How well do first-principles methods describe half-Heusler LuNiBi (F-43m)?

### Lattice constant a
| source | value | notes |
|---|---|---|
| DFT (PBEsol) | 6.31 Å | calculated |
| DFT (PBE) | 6.42 Å | calculated |
| DFT (r2SCAN) | 6.361 Å | calculated |
| measured | 6.335 Å | polycrystal, powder X-ray diffraction |
| measured | 6.34 Å | half-Heusler (MgAgAs type), single crystal, X-ray diffraction |